First-principles data

With r2SCAN, we obtain for tetragonal Ga3Ni12Co (space group P4/mmm) a ρλ product along the least favorable axis of 20.8 ×10⁻¹⁶ Ω m² and a transport spin polarisation of 37 %. With r2SCAN, we obtain for monoclinic Cr4Ta2C3As3 (space group C2/c) a tantalum 5d occupation number per atom of 3.9, a chromium 3d occupation number per atom of 5.0, a centroid of the occupied Cr 3d PDOS (EF = 0) of -2.72 eV, a carbon 2p occupation number per atom of 3.4, a centroid of the occupied C 2p PDOS (EF = 0) of -4.44 eV and an arsenic 4s occupation number per atom of 1.6. With r2SCAN+U shifted to the HSE06 gap, we obtain for cubic CrSrF6 (space group Fm-3m) a direct-transition absorption onset at α = 10 × 10⁴ cm⁻¹ of 5.44 eV, an α_direct at λ = 589 nm of 0.00 per μm and a theoretical maximum power conversion efficiency of a 0.5 μm thick solar cell from direct absorption of 0.6 %. With r2SCAN, we obtain for monoclinic ZnAsF5 (space group C2/c) an energy spacing of the two uppermost valence bands of 0.28 eV. With r2SCAN, we obtain for fcc indium a volume of 26.2 Å^3/atom. When In (I4/mmm) is measured, the volume is 25.49 Å³/atom (diffraction). With r2SCAN, we obtain for hexagonal SnZr4MgC2 (space group P-6m2) an ε′(633 nm) of -1.2 and an imaginary permittivity ε″ at 633 nm of 14. Calculations on LiTlHfCl6 (space group P-31c) with r2SCAN + SOC yield a spin splitting ΔEVB of 0.00 meV, a valence-band spin-splitting coefficient α of 0.00 eV Å, a conduction-band spin splitting of 0.00 meV and a conduction-band spin-splitting coefficient α of 0.00 eV Å. With r2SCAN, we obtain for trigonal Pd2IrSb6 (space group P-31m) a ρλ product along the least favorable axis of 24.7 ×10⁻¹⁶ Ω m². Calculations on monoclinic Sn2Pd2La (space group C2/m) with r2SCAN yield a free-carrier plasma frequency of 4.91 eV, an rms Fermi velocity ⟨v_F²⟩^(1/2) of 6.48 ×10⁵ m/s, a ρ0λ product of 14.3 ×10⁻¹⁶ Ω m², a minimum plasma frequency of 4.63 eV, a maximum plasma energy ħω_p of 5.38 eV and a resistivity scaling figure of merit ρλ for the best axis of 12.1 ×10⁻¹⁶ Ω m². With r2SCAN, we obtain for triclinic C7H12AgN5S3 (space group P-1) a r2SCAN band gap without spin-orbit coupling of 3.71 eV. Calculations on monoclinic GaAgSeS (space group Cc) with r2SCAN yield a VBM-referenced center of mass of the occupied Se 4p partial DOS of -2.76 eV, a sulfur 3p occupation number per atom of 4.7 and a VBM-referenced center of mass of the occupied S 3p partial DOS of -3.31 eV. Calculations on hexagonal AlZnCuMg3Y3 (space group P-6) with r2SCAN yield an unscreened plasma energy of the conduction electrons of 3.20 eV, a smallest eigenvalue of the unscreened plasma frequency tensor of 1.91 eV, an energy of the lowest plasmon mode of 3.73 eV, a width of the transparent region above the plasmon frequency of 0.00 eV, a localized surface plasmon resonance quality factor −ε1/ε2 at 633 nm of 0.58 and a solar absorptance at zero transmittance of 36 %. With r2SCAN+rVV10, we obtain for monoclinic C16H6N4O4 (space group P2_1) an average C Bader charge of 0.17 e, an average H Bader charge of 0.15 e, an average O Bader charge of -0.47 e and an average N Bader charge of -0.41 e. With r2SCAN, we obtain for Ce3ZnAlS7 (space group P63) a shear modulus G of 28.9 GPa, an E-modulus of 74.1 GPa, a Poisson coefficient of 0.28, a ρ of 4.48 g/cm3, an inverse volume compressibility of 54.5 GPa and a universal anisotropic index of 1.1. Calculations on tetragonal CuNi15Ge4 (space group P4/mmm) with r2SCAN yield a Cu atomic magnetic moment μ(Cu) of 0.04 μ_B. Calculations on orthorhombic Pd6ScY5 (space group Immm) with r2SCAN yield a R(450 nm) of 35 %, a R(550 nm) of 48 %, a R(633 nm) of 61 % and a R(650 nm) of 62 %.